1. NbRuCoAl [P4mm]: DFT-PBE Debye temperature from elastic constants 420.4 K
2. orthorhombic In₃PAs₂ [Imm2]: GFN1-xTB (tight binding) Debye temperature from elastic constants 200.8 K
3. rock-salt ZrN: DFT-PBEsol Debye temperature from elastic constants 678.1 K, elastic constant C11 481.1 GPa, elastic constant C12 218.5 GPa, elastic constant C13 110.5 GPa, elastic constant C33 585.5 GPa, elastic constant C44 119.2 GPa [measured: Debye temperature = 515 K (B1, calorimetric, computed per mole of metal atoms, not per mole of all atoms, low-temperature specific heat), C11 = 471 GPa (295 K, neutron scattering), C12 = 88 GPa (rock salt), C44 = 138 GPa (295 K, neutron scattering)]
4. RuCuAl2 [P4/mmm]: DFT-PBEsol Debye temperature from elastic constants 465.5 K